Calculated properties

DFT (PBEsol) run on tetragonal TiNbRu2 [P4/mmm], -1.5% strain applied along the [110] axis finished: lowest ω_opt(Γ) (< 0 if imaginary) = 139.1 1/cm
PBE+D3(BJ) run on hexagonal ScIn2P2As [P-6m2] finished: cell volume per atom = 27.2 A^3/atom
DFT (LDA) run on Mo6PbS8 [R-3] (remark: doubtful) finished: density of electronic states g(E) within roughly 0.4 eV on either side of the Fermi level = 0.473 states/eV per atom
DFT (PBEsol) run on orthorhombic ordered AlAs0.25Sb0.75 [Cmmm], under 4 GPa pressure finished: cell volume per atom = 19.6 A^3/atom
PET-OMAD-S (machine-learned potential) run on trigonal calcium magnesium nitride (CaMg2N2) [P-3m1] finished: G_VRH = 77.75 GPa, E_Hill = 188.4 GPa, C11 = 225.5 GPa, C12 = 69.18 GPa, C13 = 58.19 GPa, C33 = 170.1 GPa
DFT (PBEsol) run on rhombohedral scandium aluminate (ScAlO3) [R3c], uniaxial ε_[0001] = -3.6%, ε⊥ = 0 finished: lowest ω_opt(Γ) (< 0 if imaginary) = 238.2 1/cm, relative permittivity εr (electronic contribution, averaged over directions) = 4.308, orientationally averaged refractive index in the long-wavelength limit = 2.076, birefringence (ne − no) = -0.084
DFT (PBEsol) run on NiCoSi4 [R-3m], at 16 GPa finished: density of electronic states g(E) within roughly 0.4 eV on either side of the Fermi level = 0.168 states/eV per atom
PBE+D3(BJ) run on monoclinic molybdenum ditelluride, +2% isotropic strain within the (001) plane finished: density of electronic states g(E) within roughly 0.4 eV on either side of the Fermi level = 0.384 states/eV per atom, E(ε) − E(0) = 8.974 meV atom⁻¹, average in-plane stress (σxx + σyy)/2 (tensile > 0) = 3.003 GPa
PW91 run on rhombohedral TiMoNi3Al3 [R3m] finished: density of electronic states g(E) within roughly 0.2 eV on either side of the Fermi level = 0.511 states/eV per atom
DFT (r2SCAN) run on hexagonal Ni2AsBr [P-6m2], under 10 GPa pressure finished: density of electronic states g(E) within roughly 0.2 eV on either side of the Fermi level = 0.531 states/eV per atom, average Fermi velocity = 4.261 10⁵ m/s
PET-OMat-S (machine-learned potential) run on Ge2Sc2S2Te3 [Cm] (remark: without LO-TO splitting) finished: highest-frequency Γ mode without LO–TO splitting = 264 1/cm
DFT (PBE) run on rhombohedral KO3Cl [R3m] finished: calculated minimum direct band gap = 5.247 eV [measured: KO3Cl (P21/m): band gap 8.0 eV (reflection and photoemission yield spectra)]
DFT (PBEsol) run on Pt3ZnO6 [Cmmm], +0.5% uniaxial strain along [100] (remark: doubtful) finished: conduction-band effective mass = 1.42 m₀
GLLB-SC run on scheelite zirconium germanate finished: conduction-band effective mass = 0.86 m₀
DFT (LDA) run on alpha-PbO [P4/nmm] (remark: without LO-TO splitting) finished: highest-frequency Γ mode without LO–TO splitting = 425 1/cm
PET-OMAD-S+D3(BJ) (machine-learned potential) run on brookite titanium dioxide, +3% strain applied along the [010] axis finished: E(ε) − E(0) = 4.837 meV atom⁻¹, uniaxial stress (+ tensile, − compressive) = 5.202 GPa